DFT results

CoNiAl2 (P3m1); EAM (force field) (remark: doubtful: it relaxed to a cell whose proportions differ from the given one's by over 8%); incompressibility 78 GPa
Mo; SevenNet-l3i5 (machine-learned potential); incompressibility 272 GPa [experiment: bulk modulus = 273 GPa (bcc, powder, 300 K, synchrotron XRD in diamond anvil cell)]
rhombohedral BaSrHf2Pd4Bi4 (R3m, no. 160); PET-OMat-S (machine-learned potential); incompressibility 57 GPa
CdZn2Te3 (P3m1); GGA-PBE; incompressibility 40 GPa
hexagonal ScY2AlO6 (P-6m2, no. 187), at the lattice parameters of ScIn2AlO6; GGA-PBE; incompressibility 199 GPa
GaP; rSCAN; incompressibility 92 GPa [experiment: bulk modulus = 89 GPa (cubic)]
rhombohedral Mg3ScGaO6 (R3m, no. 160); SevenNet-l3i5 (machine-learned potential); incompressibility 136 GPa
monoclinic HfGeSi4N8 (Pm, no. 6); SevenNet-l3i5+D3(BJ) (machine-learned potential); incompressibility 184 GPa
cubic Ca3TaO4 (Pm-3m, no. 221), at the lattice parameters of Ca3VO4; PET-OMat-S (machine-learned potential); incompressibility 90 GPa
spinel ZnGa2O4 (Fd-3m, no. 227); PBEsol+D3; incompressibility 195 GPa [experiment: bulk modulus = 233 GPa (spinel)]
PbSi5N8 (R-3m), on the lattice of GeSi5N8; GFN1-xTB (tight binding); incompressibility 274 GPa
cubic Li3Cd (Fm-3m, no. 225); revPBE+D3(BJ); incompressibility 28 GPa
orthorhombic PdReS4 (Imma, no. 74); PET-OMat-S (machine-learned potential); incompressibility 38 GPa
cubic CsHgCl3 (Pm-3m, no. 221); PBE+D3; incompressibility 33 GPa
monoclinic Ta4Co7Ag (C2/m, no. 12); PET-OMat-S (machine-learned potential); incompressibility 203 GPa
orthorhombic HfGeO4 (Cmmm, no. 65); PET-MAD-S 1.6 (machine-learned potential); incompressibility 237 GPa [experiment: HfGeO4 (I41/a): bulk modulus = 242 GPa]
cubic Ag2S (Pn-3m, no. 224); GGA-PBE; incompressibility 43 GPa
L12 TiNi3; r2SCAN meta-GGA; incompressibility 211 GPa
wurtzite ZnSe (P63mc); PET-OMAD-S (machine-learned potential); incompressibility 64 GPa [experiment: ZnSe (zincblende, F-43m): bulk modulus = 62 GPa (ultrasonic)]
cubic HfCr3N4 (Pm-3m, no. 221); GGA-PBEsol (remark: not the ground state); incompressibility 259 GPa
cubic LuS (Fm-3m, no. 225), at the lattice parameters of YS; GGA-PBE; incompressibility 72 GPa
Ga2AlPAs2 (P3m1); DFT-LDA; incompressibility 79 GPa
Nb2S5 (I4/mmm); SevenNet-0 (machine-learned potential); incompressibility 68 GPa
cubic CoMn (Pm-3m, no. 221); MACE-MPA-0 (machine-learned potential); incompressibility 180 GPa